First-principles data

* potassium perrhenate (space group I4_1/amd): r2SCAN meta-GGA calculated energy band gap 4.74 eV
* dilithium disulfide (space group Pnnm): HSE06 hybrid DFT calculated E_g^dir 3.26 eV
* Mg2PN3 (space group Cc): r2SCAN meta-GGA density 3.09 g/cm3, energy relative to the most stable decomposition products 85 meV per atom, cohesive energy per atom 4.57 eV atom⁻¹
* Rh2ErSi (space group Cmcm): DFT (PBE) (remark: 4f moments left out) net magnetic moment μ 0.00 μB/atom
* SrAlO4B (space group Pnma): r2SCAN meta-GGA density 4.07 g/cm3, cohesive energy per atom 6.37 eV atom⁻¹
* wurtzite magnesium telluride (space group P6_3mc), start: r²SCAN: GW (G0W0 from r2SCAN) calculated energy band gap 4.14 eV; vs measured: band gap 3.49 eV (β, wurtzite, direct)
* Cd2VO7P (space group P2_1): r2SCAN+U density 4.59 g/cm3, energy relative to the most stable decomposition products 49 meV per atom
* CaRu2SiAs (space group I4mm): isotropic Eliashberg theory in PBEsol superconducting transition temperature from isotropic Eliashberg theory 0.1 K
* Ga2SrTe4 (space group I422): r2SCAN meta-GGA volume 33.6 Å³ per atom; vs measured: Ga2SrTe4 (Cccm): volume 32.54 Å³/atom (diffraction)
* CoCr3Sr2As4 (space group C2/m): r2SCAN meta-GGA volume 22.3 Å³ per atom
* zinc-blende boron arsenide: HSE06 hybrid DFT calculated E_g^dir 4.11 eV; vs measured: smallest direct gap 4.12 eV (298 K, ellipsometry)
* CdNa2S2 (space group Pbcn), element: Na, temperature: 600, vacancies: 2: PET-MAD, by classical dynamics log₁₀ Na-ion conductivity (or upper bound) at 600 K with 2% Na vacancies from MD with a universal interatomic potential -0.58 S/cm, activation energy of sodium self-diffusion with 2% vacancies on the sodium sublattice from molecular dynamics with a universal machine-learning interatomic potential 0.29 eV
* Mg2Ta2Ir3Pt (space group P42/mcm): DFT (PBE) density 15.49 g/cm3, energy relative to the most stable decomposition products 54 meV per atom, cohesive energy per atom 6.45 eV atom⁻¹, Fermi-level density of states 0.33 per eV per atom
* lithium tetrahydroborate (space group P4_2/nmc): r2SCAN+D4 formation energy -0.35 eV atom⁻¹; vs measured: LiBH4 (Pnma): formation enthalpy -190.8 kJ/mol (298 K)
* AsI2F3 (space group I-4): r2SCAN+D4 density 4.31 g/cm3, energy relative to the most stable decomposition products 116 meV per atom
* NaCaBi (space group Pnma): HSE06 hybrid DFT calculated E_g^dir 0.82 eV
* HfZnF6 (space group R-3): DFT (PBE) volume 16.7 Å³ per atom
* Cs2KLiBr4 (space group P42/mcm): r2SCAN+rVV10 calculated E_g^dir 4.97 eV
* Na3VS4 (space group P-421c): r2SCAN+rVV10 weight loss as sulfur in the first decomposition step 12.9 %
* Rb6Tl8O6Te (space group R-3): r2SCAN+rVV10 net magnetic moment μ 0.00 μB/atom
* TiCl2F (space group P4_2/mmc): HSE06+D3 net magnetic moment μ 0.00 μB/atom
* Li3AlMo2O6 (space group C2/m): r2SCAN+U density 4.87 g/cm3
* tetragonal strontium dicarbide: DFT (PBE) calculated E_g^dir 2.48 eV
* ZnBi2Te4 (space group R3m): r2SCAN+rVV10 volume 33.7 Å³ per atom
* LiB2 (space group P6/mmm): r2SCAN meta-GGA volume 8.8 Å³ per atom
* black orthorhombic caesium lead iodide: HSE06 hybrid DFT calculated E_g^dir 3.28 eV
* Pt3Na6H10 (space group I4/mmm): HSE06 hybrid DFT calculated E_g^dir 2.38 eV
* Cu4Pt3Pd4 (space group C2/m): r2SCAN meta-GGA net magnetic moment μ 0.00 μB/atom
* Ga9Fe2 (space group I4/mmm): DFT (PBE) formation energy 0.00 eV atom⁻¹
* nickel chromate (space group Cmcm), element: Li: r2SCAN+U avg. E_bind of interstitial Li 3.00 eV atom⁻¹, average Li intercalation voltage 3.00 V, relative volume change on filling with lithium 3.8 %, lithium atoms accommodated per host formula unit 1, ΔE vs. competing phases (Li-filled host) 70 meV per atom
* AuKTe (space group Cmcm): rev-vdW-DF2 formation energy -0.61 eV atom⁻¹
* K3SiCl6 (space group C2/m): r2SCAN+rVV10 formation energy -1.88 eV atom⁻¹